DFT results

titanium dioxide (anatase)
functional: GFN1-xTB (tight binding)
relative total energy (Pbca phase taken as zero): 73.36 meV atom⁻¹

Ni₆BGa₂ (space group P6̄2m), on the lattice of Ni6BSi2
functional: rVV10
calculated band gap E_g: 0.00 eV

Nb₂TaP₃ (space group I4/mmm)
functional: PBEsol
average volume per atom: 15.8 Å³/atom

NiPS₃ (nickel phosphorus trisulfide) (space group C2/m), +1.5% biaxial strain in the (001) plane
functional: rVV10
maximum first-shell Ni–neighbour separation r_max: 2.486 Å
lattice strain Δd/d_0 of the (001) planes: -0.694 %

TaPb₂LuO₆ (space group R3)
functional: HSEsol
calculated band gap E_g: 2.59 eV

MoIr (space group Pm-3m)
functional: RPBE
near-Fermi-level density of states (DOS, window half-width ≈ 0.2 eV): 2.018 states/eV per atom
⟨v_F⟩: 3.833 10⁵ m/s
relative total energy (P3̄m1 phase taken as zero): 217.0 meV atom⁻¹

CsLaNb2O7 (space group P4/mmm), +2.25% uniaxial strain along [001], other dimensions held
functional: MACE-MPA-0 (machine-learned potential)
strain energy per atom: 2.019 meV atom⁻¹
σ_uniaxial (tensile > 0): 1.633 GPa

wurtzite aluminum nitride (space group P6₃mc), +0.75% biaxial strain in the (0001) plane
functional: r2SCAN
total (electronic + ionic) dielectric constant: 8.3
experiment: unstrained AlN (wurtzite, P63mc): static permittivity = 8.5 (approximate)

ordered InTe₀.₁₂₅S₀.₃₇₅Se₀.₅ (space group P3m1)
functional: PBE+D3
remark: doubtful: the gap is so narrow that the bands may be crossed or inverted
calculated E_g^dir: 0.083 eV

Ti3NiSi4 (space group Pm), +2% biaxial strain in the (001) plane, other dimensions held
functional: PBE
near-Fermi-level density of states (DOS, window half-width ≈ 0.2 eV): 0.527 states/eV per atom
strain energy per atom: 11.41 meV atom⁻¹
mean in-plane stress (negative in compression): 6.008 GPa

Hf₃PbO₄H₆ (space group Fm3̄m), at 12 GPa
functional: PBEsol
calculated density: 9.919 g/cc
average nearest-neighbour interatomic distance: 2.037 Å
average distance from the Hf site to its 8 nearest neighbors: 2.040 Å

In₇Au₄Sb (space group R3m)
functional: SevenNet-0 (machine-learned potential)
C44: 5.08 GPa
Hill-averaged Poisson ratio: 0.439
longitudinal sound speed in the polycrystalline material: 2.417 km/s
speed of sound (shear waves, polycrystal): 0.800 km/s
θ_D from elastic constants: 92.39 K

ordered CuIn₀.₅Al₀.₅Te₂ (space group I4̄), -1.2% uniaxial strain along [110]
functional: PBEsol
effective mass of electrons: 0.06 m₀

B2 AuZn (space group Pm-3m)
functional: PBE+D4
near-Fermi-level density of states (DOS, window half-width ≈ 0.2 eV): 0.235 states/eV per atom
⟨v_F⟩: 15.17 10⁵ m/s
arithmetic mean of the Voigt and Reuss shear moduli: 24.52 GPa
polycrystalline Young's modulus (Hill): 69.42 GPa
C11: 144.3 GPa
C12: 133.2 GPa
experiment: C11 = 147.4 GPa (single crystal, experiment), C12 = 133.9 GPa (single crystal, experiment)

WMoC2 (space group Pmm2)
functional: r2SCAN
cell parameter a: 2.831 Å
b: 2.916 Å
lattice parameter c: 5.049 Å
calculated density: 12.10 g/cc
average nearest-neighbour interatomic distance: 2.195 Å
shortest W–neighbor distance in the first coordination shell: 2.191 Å

Ni (nickel) (space group Fm3̄m)
functional: revPBE
near-Fermi-level density of states (DOS, window half-width ≈ 0.2 eV): 1.722 states/eV per atom
⟨v_F⟩: 2.723 10⁵ m/s
spin polarization around the Fermi energy: -79.64 %
arithmetic mean of the Voigt and Reuss shear moduli: 88.67 GPa
polycrystalline Young's modulus (Hill): 228.9 GPa
C11: 256.0 GPa
experiment: shear modulus = 75 GPa (fcc), Young's modulus = 215 GPa (fcc), C11 = 247 GPa (cubic, single crystal, 298 K)

Li16Ta2N8O (space group R-3), -1.5% biaxial strain in the (0001) plane
functional: PBE
calculated E_g^dir: 3.547 eV

copper aluminate spinel
functional: LDA
near-Fermi-level density of states (DOS, window half-width ≈ 0.4 eV): 0.528 states/eV per atom
spin polarization around the Fermi energy: -53.84 %
largest local spin magnetic moment μ_spin: 0.602 μ_B

W₂NbSi₆ (space group Fmmm), +2% uniaxial strain along [001]
functional: PBE
calculated band gap E_g: 0.00 eV

NbSnS4 (space group P2/m), at 1 GPa
functional: LDA
near-Fermi-level density of states (DOS, window half-width ≈ 0.2 eV): 0.433 states/eV per atom

TlCsP₂S₆ (space group Imm2), -1.2% biaxial strain in the (100) plane
functional: PET-OMAD-S (machine-learned potential)
average volume per atom: 26.3 Å³/atom

WSnS₂Se₂ (space group P3m1)
functional: r²SCAN+rVV10
average volume per atom: 21.9 Å³/atom

ZrSiTe (zirconium silicon telluride) (space group P4/nmm)
functional: LDA (VWN)
remark: doubtful
near-Fermi-level density of states (DOS, window half-width ≈ 0.2 eV): 0.092 states/eV per atom

GaInNAs (space group P3m1), +1% biaxial strain in the (0001) plane
functional: PET-MAD-S 1.6+D3(BJ) (machine-learned potential)
average volume per atom: 18.9 Å³/atom